Calculated properties

Mn2SnS4 (Cmmm) / PBEsol / lattice constant a: 7.138 Å / lattice constant b: 10.21 Å / lattice constant c: 3.607 Å / density: 4.508 g/cm³ / mean distance to the nearest neighbour: 2.542 Å / shortest distance from S to its first shell of neighbours: 2.537 Å [experiment: a = 7.407, b = 10.475, c = 3.667 Å (single crystal, single-crystal and powder X-ray diffraction, on the paper's own axes); Mn2SnS4 (tetragonal): density 4.15 g/cm³ (calculated from X-ray cell)]